First-principles data

TiW (Cmmm); GGA-PBE; density of states within about 0.2 eV of the Fermi level 1.406 states/eV per atom; mean Fermi velocity 3.967 10⁵ m/s
Mg3Al2S6 (magnesium aluminum sulfide) (Pnnm, orthorhombic); PBE+D3(BJ); mean electron effective mass 0.26 m_e
RuCoGeSi (001) surface (P2_1, monoclinic), 4.7 Å thick film; LDA; density of states within about 0.2 eV of the Fermi level 1.002 states/eV per atom; spin polarisation near the Fermi level -13.61 %; largest spin moment on one atom 0.661 μB
Al4Se3S (P3m1, trigonal), Fe_Al (site 2 of 4), site fraction 1/16; PBE+D3(BJ); largest spin moment on one atom 2.675 μB
WMoO6 (P4mm), neutral W vacancy, 32-atom cell; AM05 (remark: doubtful: the moment doesn't fit the electron count, so bands are partly filled on this k-mesh); theoretical widest gap near the Fermi level 1.308 eV; theoretical gap between filled and empty levels 0.000 eV
hexagonal GaTe (P6_3/mmc, hexagonal), 2D sheet, 1L; PBEsol+D3(BJ); electron affinity 3.59 eV
MnNiTe2 (manganese nickel telluride) (P-3m1, trigonal), (10-10) facet, 7.0 Å thick film; GGA-PBE; mean distance to the nearest neighbour 2.628 Å; distance between the film's outermost nuclei 5.830 Å; shortest distance between two atoms 2.599 Å
Cs3KBr4 (cesium potassium bromide) (Im-3m, cubic); r²SCAN; hole mass (harmonic mean over directions) 1.853 m_e
CdFeO2 (cadmium iron oxide) (R-3m, rhombohedral), Cd_Fe^{0}, relative to the pure elements, supercell of 28 atoms; GGA-PBE; formation energy -0.43 eV
CsScW2O8 (cesium scandium tungsten oxide) (P-3m1, trigonal); GGA-PBE; volume 21.2 Å³/atom
Fe (111) surface (Fm-3m, cubic), 7.9 Å thick film; GGA-PBE (remark: doubtful); density of states within about 0.2 eV of the Fermi level 2.443 states/eV per atom
SbSI (Pnma, orthorhombic), Sn_Sb, site fraction 1/8; PBE+D3(BJ); lattice constant a 8.444 Å; lattice constant b 4.033 Å; lattice constant c 10.16 Å; mean distance from the doped site to its 3 nearest neighbours 2.669 Å; change in volume per atom 0.037 %
Ir-Pd compound Ir4Pd (C2/m, monoclinic); PET-OMat-S (machine-learned potential); formation energy 0.05 eV/atom
In2B (indium boride) (Pnnm, orthorhombic), (001) facet, 3.8 Å thick film; PBE+D4; density of states within about 0.2 eV of the Fermi level 0.446 states/eV per atom
BaSrTi2O6 (R3m), F substituting for O (6-fold site), 8.33% F; GGA-PBE; lattice constant a 5.690 Å; lattice constant c 13.88 Å; mean distance from the doped site to its nearest neighbour 2.226 Å; change in volume per atom -0.261 %
Pt3TeSe5 (P3m1, trigonal), P_Se (site 3 of 5), site fraction 1/20; PBE+D3(BJ); substitution energy 0.40 eV
Sn4GeSi3 (Pmm2, orthorhombic); GGA-PBEsol; bulk modulus 51 GPa
Li2TaSbO6 (R3, rhombohedral), Mo_Ta, site fraction 1/4; GGA-PBEsol; substitution energy 3.90 eV
Li2TaNbO6 (lithium tantalum niobium oxide) (R-3, rhombohedral); SevenNet-0 (machine-learned potential); volume 11.0 Å³/atom
RbAuC2N2 (R-3, rhombohedral); GGA-PBE; volume 27.3 Å³/atom; vs observed: RbAuC2N2 (C2/c): volume = 22.07 Å³/atom (diffraction)
Pd2InSb (P4/mmm), neutral Pd-on-In antisite, 32-atom cell, from the pure elements; PET-OMat-S (machine-learned potential); formation energy -0.23 eV
cubic perovskite CsCdBr3 (Pm-3m); GGA-PBEsol; lattice constant a 5.484 Å; density 4.883 g/cm³; mean distance to the nearest neighbour 2.969 Å; mean distance from Cs to its 12 nearest neighbours 3.878 Å; vs observed: a = 5.33 Å (diffraction); CsCdBr3 (hexagonal, P63/mmc): density = 4.77 g/cm³
Ga4TeS3, 2D sheet; GGA-PBE; mean distance to the nearest neighbour 2.407 Å; height between the outermost atoms 4.963 Å; lattice constant a 3.763 Å; lattice constant b 6.471 Å; mean distance from S to its 3 nearest neighbours 2.386 Å; mean distance from Te to its 3 nearest neighbours 2.638 Å
HfNbW4Zr2Si8 (Pm); PET-OMat-S (machine-learned potential); shear modulus (Hill average) 89.17 GPa; Young's modulus (Hill average) 230.0 GPa; highest zone-centre vibration of the computed cell 442.6 cm⁻¹; energy of mixing from HfW2ZrSi4 and NbW2ZrSi4 in the Pm structure -1.077 meV/atom; Poisson's ratio (Hill average) 0.290; longitudinal speed of sound in a polycrystal 5.656 km/s
Mo2S3Se (Pmn2_1, orthorhombic); LDA; theoretical widest gap near the Fermi level 0.665 eV; theoretical gap between filled and empty levels 0.665 eV; vs observed: Mo2S3Se (alloy, P63/mmc): optical gap = 1.79 eV (1 layer, photoluminescence)
HfZrN2 (hafnium zirconium nitride) (R-3m, rhombohedral), (10-10) facet, 3.7 Å thick film; GGA-PBEsol; surface energy 2.87 J/m2
Pt-Pd compound Pt2Pd3 (C2/m, monoclinic); EAM (force field); volume 14.7 Å³/atom
GeSi2 (100) surface (C2/m, monoclinic), H-terminated 5.9 Å slab; HSE06@PBE; theoretical band gap 2.17 eV
K2Pb3P (potassium lead phosphide) (R-3m, rhombohedral); r²SCAN; volume 31.4 Å³/atom
GeSi3O8 (C2/m, monoclinic), N_O (site 2 of 3), doped with 12.5% nitrogen; GGA-PBEsol; lattice constant a 8.545 Å; lattice constant b 5.512 Å; lattice constant c 4.267 Å; mean distance from the doped site to its 3 nearest neighbours 1.838 Å; change in volume per atom 1.663 %
RbAgF3 (Pm-3m), neutral Ag vacancy, 35-atom cell; LDA; density of states within about 0.4 eV of the Fermi level 0.233 states/eV per atom
InGaSSe (P3m1), sheet, 2 layers; HSE06@PBE (remark: doubtful); electron affinity 3.86 eV